First-principles data

(11$\bar{2}$0)-oriented Mg$_2$CdZnO$_4$ surface (P3m1), 8.3-Å-thick slab / DFT (LDA) (remark: doubtful: it includes the strain energy of another functional's geometry) / surface formation energy 1.25 J m-2
Ca$_3$Mg$_3$In$_2$ (P$\bar{6}$2m) / DFT (LDA) / near-Fermi-level density of states (DOS, window half-width ≈ 0.4 eV) 0.652 states/eV per atom
(100)-oriented AgPS surface (Pnma), 11.8-Å-thick slab / DFT-r2SCAN / EA 4.42 eV
In$_2$Ga$_2$SSe$_3$ (Pm), two-dimensional crystal, layer count 1 / rev-vdW-DF2 (remark: doubtful) / E$_{vac}$ − E$_{VBM}$ 6.25 eV
SrAu$_2$Cu (R$\bar{3}$m) / DFT-PBEsol / near-Fermi-level density of states (DOS, window half-width ≈ 0.2 eV) 0.284 states/eV per atom / ⟨v$_F$⟩ 7.796 10⁵ m/s
SrPt$_2$CuSi$_2$ (P$\bar{3}$m1), Ge$_{\mathrm{Si}}$, substituted fraction x = 1/8 / DFT-PBEsol (remark: doubtful: it relaxed to a cell whose proportions differ from the given one's by over 8%) / ΔE$_{sub}$ 0.36 eV
Pb$_2$ZnReO$_6$ (I4/m) / DFT-r2SCAN / formation energy -1.49 eV atom⁻¹
(100)-oriented Cu$_2$Zn$_3$ surface (Fdd2), 8.7-Å-thick slab / DFT-r2SCAN / surface formation energy 1.08 J m-2
(010)-oriented BaScAuS$_3$ surface (P2$_1$/m), 7.8-Å-thick slab / HISS / EA 2.93 eV
Ba$_4$Sb$_3$ (I$\bar{4}$3d), neutral Sb$_{\mathrm{i}}$, simulation box of 28 atoms / optB88-vdW / near-Fermi-level density of states (DOS, window half-width ≈ 0.4 eV) 0.555 states/eV per atom
Al$_2$Si$_2$SO$_5$ (Cm) / DFT (LDA) / enthalpy of mixing ΔH$_{mix}$ from the P$\bar{3}$1m end members AlSiO$_3$ and AlSiS$_3$ 61.80 meV/atom
Y$_{15}$AuO$_{24}$ (R$\bar{3}$) / GAM / largest local magnetic moment (spin contribution) 0.777 Bohr magnetons
Pt$_4$Pd$_4$Zn (I4/mmm) / PET-OMat-S (machine-learned potential) (remark: without LO-TO splitting) / top zone-centre optical mode 180 cm⁻¹
ZrNi6Si6 (P6/mmm) / DFT-PBEsol (remark: doubtful: the average over energy may be far from the value at the Fermi level itself, and can even change the other way) / near-Fermi-level density of states (DOS, window half-width ≈ 0.4 eV) 0.565 states/eV per atom
SrAlSi$_2$ (P$\bar{3}$m1), neutral H$_{\mathrm{i}}$, simulation box of 32 atoms / DFT-HSE06 / near-Fermi-level density of states (DOS, window half-width ≈ 0.4 eV) 0.133 states/eV per atom
NaAgAlBS$_4$ (C2) / DFT-HSE06 (remark: doubtful: it includes the strain energy of another functional's geometry) / enthalpy of mixing ΔH$_{mix}$ from the I$\bar{4}$ end members Ag$_2$AlBS$_4$ and Na$_2$AlBS$_4$ 25.88 meV/atom
Hf$_2$ZrS$_4$Se$_2$ (C2), two-dimensional crystal, layer count 1 / rVV10 / calculated min. direct gap 1.570 eV
HgAl$_2$Te$_2$Se$_2$ (P1) / DFT (LDA) / effective mass of electrons 0.15 m_0
Hf3Te2 (I4/mmm), Ti substituting for Hf (10-fold site), 16.7% Ti / N12 / near-Fermi-level density of states (DOS, window half-width ≈ 0.4 eV) 0.665 states/eV per atom
LaOAt (P4/nmm), two-dimensional crystal, 2-layer stack / rev-vdW-DF2 / calculated min. direct gap 2.956 eV
Sn$_2$GeSi (I2$_1$2$_1$2$_1$), Sb$_{\mathrm{Sn}}$ (next to 2 Ge and 2 Sn), substituted fraction x = 1/16 / DFT-r2SCAN / calculated highest occupied to lowest unoccupied eigenvalue gap 0.000 eV
Hf$_5$SSe$_9$ (Cm), two-dimensional crystal, 2-layer stack / vdW-DF / E$_{vac}$ − E$_{VBM}$ 5.71 eV
FeGe$_2$ (iron digermanide) (P4$_2$/mnm) / TPSSh (remark: doubtful) / calculated electronic band gap 0.55 eV; vs lab value: FeGe2 (I4/mcm): band gap 0 eV (metallic, no gap)
InAl$_5$P$_5$Sb (Cm) / DFT-HSE06 / calculated widest gap in the density of states around E$_F$ 1.422 eV / calculated highest occupied to lowest unoccupied eigenvalue gap 1.422 eV
V$_5$RuGa$_2$ (P$\bar{4}$m2), Nb$_{\mathrm{V}}$ (site 1 of 2), substituted fraction x = 1/20 / rev-vdW-DF2 / near-Fermi-level density of states (DOS, window half-width ≈ 0.4 eV) 1.031 states/eV per atom
ordered CdS$_{0.25}$Se$_{0.25}$Te$_{0.5}$ (Pmm2) / HSE06@PBE / calculated widest gap in the density of states around E$_F$ 1.300 eV / calculated highest occupied to lowest unoccupied eigenvalue gap 1.300 eV
ScGe$_2$TaO$_8$ (I$\bar{4}$m2), S$_{\mathrm{O}}$ (site 1 of 2), substituted fraction x = 1/32 / DFT-HSE06 / cell length a 6.631 Å / unit-cell edge length c 6.239 Å / avg. dopant–NN distance 2.064 Å / relative change in volume per atom 2.593 %
(100)-oriented MnCo$_4$ surface (I4/m), 8.2-Å-thick slab / DFT-PBEsol / surface formation energy 3.42 J m-2
normal spinel magnesium aluminum oxide, Mn$_{\mathrm{Al}}$, substituted fraction x = 1/16 / DFT-HSE06 (remark: doubtful) / calculated widest gap in the density of states around E$_F$ 2.917 eV
MgMnBi$_2$S$_4$Cl$_2$ (C2/m) / DFT-PBEsol (remark: not the ground state) / largest local magnetic moment (spin contribution) 4.195 Bohr magnetons
CsKSr2Bi2 (P4mm) / DFT-HSE06 / effective mass of electrons 0.18 m_0
Cd$_2$STe (P3m1), Sb$_{\mathrm{S}}$ (site 2 of 3), substituted fraction x = 1/9 / PET-MAD-S 1.6 (machine-learned potential) / ΔE$_{sub}$ 1.85 eV